Simulation summary

According to GFN1-xTB (tight binding), Ti3C2 MXene [P6_3/mmc, no. 194] (external pressure of 4 GPa) has a volume of 12 Å³/atom.

According to MACE-MPA-0 (machine-learned potential), TiLi3 [Pm-3m, no. 221] (remark: without LO-TO splitting) has a highest zone-center phonon of 338 cm-1.

According to HSEsol, HfSnO4 [P-3m1, no. 164] has a calculated band gap of 3.7 eV.

At the r2SCAN level, TaNb5C6 [P-6, no. 174] (under biaxial strain of -1% in the (0001) plane) shows a volume of 12 Å³/atom.

According to r2SCAN, zinc-blende cadmium sulphide has a formation energy of -0.8 eV/atom. As measured, it has a formation enthalpy of -148 kJ/mol, or -0.765 eV per atom (give or take 0.022, at 298 K, by oxide melt solution calorimetry).

According to PBE, WMoCSi [Pmm2, no. 25] (under biaxial strain of +1% in the (100) plane) has a lattice constant a of 2.916 Å, a lattice constant b of 3.090 Å, a lattice constant c of 5.830 Å, a density of 10.11 g/cm³, a mean distance to the nearest neighbour of 2.293 Å and a shortest distance from Mo to its first shell of neighbours of 2.209 Å.

At the SevenNet-0 (machine-learned potential) level, Li2NbBiO6 [R-3, no. 148] (under biaxial strain of +4.5% in the (0001) plane, other dimensions fixed) shows an energy relative to the unstrained cell of 30.71 meV/atom and a mean in-plane stress, positive in tension of 8.427 GPa.

At the rSCAN level, CsRb3H2Br2 [I4/mmm] (remark: doubtful: it includes the strain energy of another functional's geometry) shows a formation energy of -1.1 eV/atom.

According to PBEsol, Ti3PtSi4 [Pm, no. 6] has a formation energy of -0.7 eV/atom.

According to PBEsol, LaHO2 [P2_1/m, no. 11] (under biaxial strain of -4.5% in the (001) plane, other dimensions fixed) has a hole mass (harmonic mean over directions) of 3.151 m_e, an energy relative to the unstrained cell of 39.42 meV/atom and a mean in-plane stress, positive in tension of -11.43 GPa.

At the r²SCAN+rVV10 level, Al2Cu [P4/mmm, no. 123] (remark: doubtful) shows a mean Fermi velocity of 10.93 10⁵ m/s.

At the PET-OMAD-S (machine-learned potential) level, NaLiTe [P4/nmm, no. 129] shows a formation energy of -1.0 eV/atom.

At the PBE level, FeIrP [Amm2, no. 38] (under biaxial strain of -2% in the (001) plane) shows a volume of 13 Å³/atom.

At the GW (G0W0 from PBE) level, Tl3AsSe3 [R3m] (at 1 GPa) shows a calculated band gap of 1.0 eV. In experiments on Tl3AsSe3 (R3m) at ambient pressure, the band gap is 1.3 eV.

According to Stillinger-Weber (force field), Hg2STe [P-4m2, no. 115] (at the lattice parameters of Cd2STe) has a shear modulus (Hill average) of 16.33 GPa, a Young's modulus (Hill average) of 44.23 GPa, an elastic constant C11 of 67.55 GPa, an elastic constant C12 of 36.67 GPa, an elastic constant C13 of 44.56 GPa and an elastic constant C33 of 70.96 GPa.

According to r2SCAN, HfTiNbN3 [Cmmm, no. 65] has a density of states within about 0.4 eV of the Fermi level of 0.430 states/eV per atom.

According to RPBE, niobium phosphide [P6_3/mmc, no. 194] (remark: doubtful: it includes the strain energy of another functional's geometry) has a formation energy of -0.8 eV/atom.

According to PBE, paraelectric hexagonal yttrium manganite (under biaxial strain of +1% in the (10-10) plane) (remark: doubtful: the cells may differ in a second way, such as a distortion that only some of them made, so their differences needn't come from the stated change) has an energy relative to the unstrained cell of -2.166 meV/atom and a mean in-plane stress, positive in tension of 1.152 GPa.

At the RPBE level, iron [Im-3m, no. 229] (initial space group Fmmm, No. 69) shows a magnetic moment of 2.3 μB/atom. When Fe (Im-3m) is measured, the saturation moment per atom is 2.2 μB (bcc).

According to r2SCAN, GaAl2Sb2As [Imm2, no. 44] has a longest distance from Ga to its first shell of neighbours of 2.651 Å.

At the LAK level, W2IrAg [Pmm2] (at 12 GPa) shows a density of states within about 0.2 eV of the Fermi level of 0.583 states/eV per atom and a mean Fermi velocity of 4.257 10⁵ m/s.

At the PBEsol level, CdZnSe2 [P3m1, no. 156] shows a volume of 25 Å³/atom.

According to LDA, Zr4Co7Ge6 [Im-3m] (+0.5% uniaxial strain along [001]) has a density of states within about 0.4 eV of the Fermi level of 0.558 states/eV per atom.

At the PET-OMAD-S (machine-learned potential) level, Pt6GaBi [P4/mmm, no. 123] shows a formation energy of -0.3 eV/atom.

At the r2SCAN level, rock-salt KCl [Fm-3m] shows a calculated band gap of 5.8 eV. In the lab, it shows a band gap of 8.68 eV (from Wannier series limit, n=1 and 2 lines, optical exciton series).

At the PBEsol level, InAlP2 [P3m1, no. 156] (uniaxially strained by +3% along [1-100], zero transverse strain) shows a mean distance to the nearest neighbour of 2.443 Å, a shortest distance from In to its first shell of neighbours of 2.517 Å and a longest distance from In to its first shell of neighbours of 2.563 Å.

According to PBEsol, InAl5P2As4 [Pmm2, no. 25] (under biaxial strain of -2.4% in the (010) plane) has a hole mass (harmonic mean over directions) of 0.262 m_e, an energy relative to the unstrained cell of 12.37 meV/atom and a mean in-plane stress, positive in tension of -3.594 GPa.

According to revPBE, PtRh2Ni3Al6 [Pmm2] has a density of states within about 0.4 eV of the Fermi level of 0.449 states/eV per atom.

At the GW (G0W0 from PBEsol) level, AlB2N3 [P6_3mc, no. 186] (under biaxial strain of +0.5% in the (0001) plane) shows a calculated band gap of 5.3 eV.

According to rVV10, SrSnBr4 [P4/nmm, no. 129] (external pressure of 4 GPa) has a hole mass (harmonic mean over directions) of 0.867 m_e.

At the r2SCAN level, InGaN2 [Pmn2_1, no. 31] (remark: doubtful) shows a hole mass (harmonic mean over directions) of 0.219 m_e.

At the SevenNet-l3i5+D3(BJ) (machine-learned potential) level, GaAl2BAs4 [Cm] (+2.4% uniaxial strain along [100]) shows an energy relative to the unstrained cell of 2.972 meV/atom and a uniaxial stress, positive in tension of 1.976 GPa.